DFT results

monoclinic In5NP2As2 in Cm, monoclinic, neutral missing indium atom (v_In) (site 2 of 5), periodic cell with 30 atoms | r2SCAN (remark: doubtful: the moment doesn't fit the electron count, so bands are partly filled on this k-mesh) | net spin moment of the cell 2.111 μB | largest spin moment on one atom 0.687 μB
ZnO in F-43m, (110) surface, 8.2 Å film | PBE | mean distance to the nearest neighbour 1.947 Å | distance between the film's outermost nuclei 6.553 Å | shortest distance between two atoms 1.878 Å
FeNi2 in Pmmm | MACE-MPA-0 (machine-learned potential) | volume 11.3 Å³ per atom
Ge3Si3N8 in Pm, Bi substituting for Si (site 1 of 3), 1 in 6 | r2SCAN (remark: doubtful: it includes the strain energy of another functional's geometry) | substitution energy 7.78 eV
D023 Al3Hf in I4/mmm, tetragonal | LDA | density of states within about 0.4 eV of the Fermi level 0.287 states/eV per atom
Co in Fm-3m | LDA | net magnetic moment 1.54 μB per atom [experiment: saturation moment per atom = 1.74 μB (fcc, saturation magnetization)]
tetragonal Al4NiPt in I422, tetragonal | PBE | lattice constant a 6.024 Å | lattice constant c 5.051 Å
trigonal La2O3 in P-3m1, trigonal, at a (0001) biaxial strain of -1% | HSE06 | calculated widest gap near the Fermi level 5.415 eV | calculated gap between filled and empty levels 5.415 eV [experiment: unstrained La2O3 (P-3m1): band gap = 5.4 eV]
BAlN2, (11-20) film, around 9 Å in thickness, indices relative to the ordered structure's axes, outermost Al exchanged for In | optB88-vdW | electron affinity 3.56 eV
monoclinic GeSi3 (001) surface in P2/m, monoclinic, H-passivated thin film, t = 20.1 Å | PBE | calculated band gap 0.65 eV
monoclinic Pt3TeSSe4 in Cm, monoclinic | rev-vdW-DF2 | density of states within about 0.4 eV of the Fermi level 0.277 states/eV per atom
α-SnSe, sheet, 3-layer | LDA | ionization potential 4.62 eV [experiment: SnSe (orthorhombic (GeS-type, Pnma)): ionisation energy = 4.92 eV ((100) face, XPS secondary cut-off)]
MnPS3 in C2/m, sheet, 1 layer | r2SCAN+rVV10 (remark: not the ground state) | mean distance to the nearest neighbour 2.147 Å | height between the outermost atoms 3.241 Å | lattice constant a 6.052 Å
rhombohedral HgMgSeTe (11-20) surface in R3m, rhombohedral, 4.4 Å slab | WC (remark: doubtful: it includes the strain energy of another functional's geometry) | surface energy 0.25 J/m²
orthorhombic NiPdGeSi (010) surface in Pmn2_1, orthorhombic, 16.6 Å slab | PBE+rVV10L | work function 4.79 eV
monoclinic Ga4ZnNi in C2/m, monoclinic | PBEsol | density of states within about 0.2 eV of the Fermi level 0.315 states/eV per atom
cubic TaC | r2SCAN | density of states within about 0.4 eV of the Fermi level 0.294 states/eV per atom
SnGe2 in P3m1, (11-20) surface, 4.3 Å film, hydrogen-capped | PBE | ionization potential 4.96 eV
tetragonal CdTeMoO6 in P-42_1m, tetragonal | WC | calculated band gap 2.97 eV [experiment: band gap = 3.59 eV (tetragonal)]
C, phosphorus at a substitutional site (P_C) in a sheet, 1 of 32 replaced | LDA (remark: doubtful) | electron affinity 4.54 eV
orthorhombic TaGaCd2P4 in Pmm2, orthorhombic, substitutional magnesium on the gallium site (Mg_Ga), 1 of 4 replaced | r2SCAN+rVV10 | calculated widest gap near the Fermi level 0.357 eV | calculated gap between filled and empty levels 0.000 eV
orthorhombic RbCl in Cmmm, orthorhombic, substitutional selenium on the chlorine site (Se_Cl), -1.2% (110) epitaxial strain, dopant fraction 1/16 | PBE+D4 | net spin moment of the cell 0.997 μB | largest spin moment on one atom 0.484 μB
trigonal Ga2InAs2Sb in P3m1, trigonal | PBE | volume 27.9 Å³ per atom
trigonal GaInSe2 in P3m1, trigonal, sheet, layer number N = 1 | HSE06 (remark: doubtful) | ionization potential 6.56 eV
trigonal MgCd2SeTe2 in P3m1, trigonal | PET-OMAD-S (machine-learned potential) | volume 31.6 Å³ per atom
CuZnAl4 in I422, Ag substituting for Cu, 1 in 4 | PBE | substitution energy 0.53 eV
Cd2MnS3 in P3m1 | r2SCAN (remark: not the ground state) | largest spin moment on one atom 4.270 μB
r-BN, sheet, 4-layer | LDA | mean electron effective mass 0.49 electron masses
CuPt-ordered GaAlAs2 in R3m, Ge substituting for As (next to 1 Al and 3 Ga), 1 in 14 | PET-MAD-S 1.6 (machine-learned potential) | substitution energy 1.45 eV
trigonal Al10MoW in P312, trigonal | PBE | lattice constant a 4.916 Å | lattice constant c 8.885 Å
orthorhombic MoNbS4 in Pmn2_1, orthorhombic | r2SCAN | density 4.699 g/cm³ | mean distance to the nearest neighbour 2.393 Å | lattice constant a 3.286 Å | lattice constant b 11.13 Å | lattice constant c 6.126 Å | mean distance from Mo to its 6 nearest neighbours 2.406 Å
Mo2TeSSe2, sheet | PBEsol | hole mass (harmonic mean over directions) 0.679 m_e | energy of mixing from MoSSe and MoTeSe as such sheets 0.321 meV/atom